wurtzite HgS (P63mc), started as wurtzite | r2SCAN | calculated bandgap 0.0 eV; vs experimental value: HgS (red HgS, P3121): band gap 2.1 eV
Ga4TeSe2S (P3m1) | HSEsol | calculated bandgap 1.3 eV
Mg2Cd2S3Se (Cmmm), +2% biaxial strain in the (010) plane, other dimensions held | RPBE | calculated bandgap 0.2 eV
elpasolite Cs2LiYCl6 (Fm-3m), -2.4% uniaxial strain along [001], other dimensions held | TASK | calculated bandgap 6.5 eV; vs experimental value: unstrained Cs2LiYCl6 (Fm-3m): band gap 7.5 eV (estimate from optical spectroscopy)
Pt2Pd3Ge2Si3 (P3m1), at 5 GPa | LDA | calculated bandgap 0.0 eV
Ti2Ni2GeSi3 (Pm), +3% biaxial strain in the (001) plane, other dimensions held | r2SCAN | calculated bandgap 0.0 eV
HfVO4 (P-4m2) | mBJ | calculated bandgap 0.9 eV
HfSiTe, 2D slab | PBEsol | calculated bandgap 0.0 eV
Al3P2As (I-4m2) | HSE06 | calculated bandgap 2.2 eV
Li2TaNbS6 (P4/m), at 6 GPa | PBE | calculated bandgap 0.0 eV
Hf2InC MAX phase (P63/mmc) | PBE | calculated bandgap 0.0 eV; vs experimental value: band gap 0 eV (211 MAX phase, a metal, no gap)
In2Ga3AlN6 (Cm), +2.4% biaxial strain in the (100) plane | PBE | calculated bandgap 0.9 eV